vanadium(III) oxyfluoride (Pmn21, No. 31) was studied in HSE06 fit to orders, Monte Carlo, where its T_C from J_ij fitted to HSE06 energies of spin configurations equals 108 K.
Lu2CdN8O24 (I-4, No. 82) (start: r²SCAN) was studied in derived from DFT (r²SCAN), where its r2SCAN mean-field band gap underlying one-shot GW equals 4.01 eV.
TaCuF8 (C2/m, No. 12) was studied in r²SCAN+rVV10, where its V/N equals 12.1 Å³/atom.
Within PBEsol, Mo3Fe2LiN6 (Cmcm, No. 63) is found to have a computed band gap of 0.00 eV.
a (110)-oriented Hg2AsBr surface (I-42d, No. 122) was studied in r²SCAN+rVV10, where its surface energy equals 0.17 J/m2.
Within r2SCAN, FeIn2Si (P4/nmm) is found to have a maximum magnetic moment on an individual atom of 1.88 μ_B, a magnetisation μ_0M of 0.00 T, an absolute value of the spin polarization at E_F of 0.00 % and an energetic preference for ferromagnetism over the lowest-lying alternative ordering of -128 meV per magnetic atom.
Within r²SCAN+DMFT at 600 K, paramagnetic, Ti2Si2O7 (P-1, No. 2) (double counting: following, bands: r2scan, kelvin: 600) is found to have a DMFT band gap in the paramagnetic phase of 2.2 eV, a largest long-lived local moment along one axis in paramagnetic DMFT of 0.98 μ_B and a maximum DMFT instantaneous local moment √⟨m_z²⟩ of 1.28 μ_B.
Pd19Ni2Sr9 (P-3m1, No. 164) was studied in r2SCAN, where its V/N equals 19.6 Å³/atom.
Cr2O7P (P1, No. 1) was studied in r²SCAN+U, where its bulk modulus B equals 34 GPa.
Mo2ScN3 (P63/mcm, No. 193) was studied in r2SCAN, where its V/N equals 10.3 Å³/atom.
Within r²SCAN+DMFT at 600 K with a fixed double counting, paramagnetic, Fe3Rh4In (P4/mmm) is found to have a paramagnetic DMFT band gap of 0.0 eV, a maximum DMFT instantaneous local moment √⟨m_z²⟩ of 3.06 μ_B and a largest long-lived local moment along one axis in paramagnetic DMFT of 2.90 μ_B.
Within HSE06, β-beryllia is found to have a computed direct gap E_g^dir of 9.18 eV. When BeO (P63mc) is measured, the band gap is 10.6 eV.
Within r2SCAN, Ba3Sb2P4 (P-1, No. 2) is found to have a V/N of 31.2 Å³/atom.
SiP2N4S (Pca21, No. 29) was studied in r²SCAN+rVV10, where its V/N equals 12.9 Å³/atom.
Cs4CNBr3 (R3m, No. 160) was studied in diffusion Monte Carlo on cohesion (with LDA's fixed nodes), where its diffusion Monte Carlo cohesive energy equals 3.70 eV atom⁻¹.
Within r²SCAN+rVV10, TaBF8 (P21, No. 4) is found to have a ΔE_f of -3.28 eV atom⁻¹.
Within r²SCAN+U, DyV8O12 (C2/c) is found to have a shear modulus of 60 GPa and a modulus of elasticity of 163 GPa.
Within r²SCAN+rVV10, Al2GeSiTe6 (P-31m) is found to have a ΔE_f of -0.19 eV atom⁻¹.
TaHfTh2Sb2 (Immm, No. 71) was studied in r2SCAN, where its V/N equals 25.9 Å³/atom.
AlPa2C2 (Cmcm, No. 63) was studied in r2SCAN, where its V/N equals 16.8 Å³/atom.
Within r2SCAN, NaSbO3 (Ima2) (no spin) is found to have a V/N of 17.4 Å³/atom. Experiment gives NaSbO3 (R-3) a volume of 12.92 Å³/atom (diffraction).
Within r²SCAN+rVV10, a (001)-oriented Tc2SBr2Cl4 surface (C2/m, No. 12) is found to have a workfunction of 6.66 eV.
Within r²SCAN+U, SrBiCoSbO6 (R3) is found to have a maximum magnetic moment on an individual atom of 2.59 μ_B, a magnetisation μ_0M of 0.00 T and an energetic preference for ferromagnetism over the lowest-lying alternative ordering of -7 meV per magnetic atom.
The (102) surface of Ag2HgMoS4 (I-42m) was studied in r2SCAN (remark: perhaps lowered by a distortion), where its surface energy equals 0.11 J/m2.